crystal & symmetry & system & method & remark & volume [Å³/atom] & observed \\
\hline
TiV4Si3 & I4/mcm & - & LDA & - & 12.7 & - \\
ScAl5N6 & R3 & +1% biaxial strain in the (11-20) plane & PET-OMAD-S (machine-learned potential) & - & 11.1 & - \\
orthorhombic K$_2$YTe$_2$F & Cmmm & - & PBEsol & - & 30.4 & - \\
Sn3SSeTe & I4mm, #107 & - & PBEsol & - & 27.3 & - \\
monoclinic MgSc$_6$HfO$_{12}$ & C2 & -0.5% (001) biaxial strain & PBE & - & 14.1 & - \\
InAlN2 & P-6m2 & - & PET-OMAD-S (machine-learned potential) & - & 12.6 & - \\
TiSi2 & Fm-3m & - & MACE-MPA-0 (machine-learned potential) & - & 16.6 & TiSi2 (Fddd): volume = 14.14 Å³/atom (diffraction) \\
cubic KCaHfNbO$_6$ & F$\bar{4}$3m & - & PBEsol & - & 13.0 & - \\
Cd4SSe2Te & P3m1 & +1% biaxial strain in the (0001) plane & Stillinger-Weber (force field) & - & 28.8 & - \\
tetragonal InGaO$_3$ & I4/mcm & external pressure of 12 GPa & PBEsol & - & 10.1 & InGaO3 (P63/mmc) at ambient pressure: volume = 11.42 Å³/atom (diffraction) \\
tetragonal In$_2$NiF$_4$ & I4/mmm & - & r²SCAN+rVV10 & not the ground state & 16.0 & - \\
orthorhombic HfScW$_2$Mo$_2$ & Imm2 & - & PBEsol & - & 17.7 & - \\
monoclinic SnSi$_2$O$_6$ & C2 & +1.5% (001) biaxial strain & PET-OMAD-S (machine-learned potential) & - & 14.5 & - \\
Ruddlesden-Popper Sr$_2$ZrO$_4$ & I4/mmm & uniaxial [001] strain of -0.8% & PBEsol & - & 15.1 & - \\
monoclinic Sn$_2$Ge$_2$SeTe$_3$ & Pm & +0.5% (001) biaxial strain & r²SCAN+rVV10 & - & 29.4 & - \\
orthorhombic GaB$_3$N$_3$Sb & Pmm2 & external pressure of 2 GPa & rev-vdW-DF2 & - & 12.3 & - \\
monoclinic LiNbO$_3$ & C2/m & - & PBEsol & - & 11.9 & LiNbO3 (R3c): volume = 10.63 Å³/atom (293 K, diffraction) \\
hexagonal SiO$_2$ & P6$_2$22 & uniaxial [1$\bar{1}$00] strain of +1.5% & AM05 & - & 14.0 & unstrained SiO2 (P6222): volume = 13.23 Å³/atom (diffraction) \\
monoclinic Y$_6$ScInN$_8$ & C2/m & - & r²SCAN & - & 14.0 & - \\
InSb & - & - & LDA & - & 33.7 & volume = 33.98 Å³/atom (diffraction) \\
fluorite-type NbH$_2$ & - & - & PBE & - & 7.9 & volume = 7.92 Å³/atom (diffraction) \\
monoclinic Mg$_3$CdZn$_4$Se$_8$ & Pm & - & MACE-MPA-0 (machine-learned potential) & - & 25.8 & - \\
Sb3InO4S2 & Amm2 & at 8 GPa & PBEsol & - & 14.5 & - \\
rhombohedral Cs$_2$Pb$_2$Br$_3$Cl$_3$ & R$\bar{3}$m & - & PBEsol+D3(BJ) & - & 36.4 & - \\